β-lithium gallate, geometry optimized with r2SCAN
functional: r2SCAN with independent particles and G0W0's gap
electronic permittivity: 2.79
expt.: electronic permittivity = 2.931 (along b, ellipsometry)

sulvanite Cu3VS4 [P-43m]
functional: r2SCAN+D3
remark: the highest polar mode's
TO phonon at Γ: 453 cm⁻¹

rubidium chlorate (RbClO3) [No. 160]
functional: RPBE
remark: it relaxed far from the starting structure; the highest of several in any direction
LO phonon at Γ: 957 cm⁻¹

C15 LaRh2
functional: RPBE
net moment: 0.00 μB/atom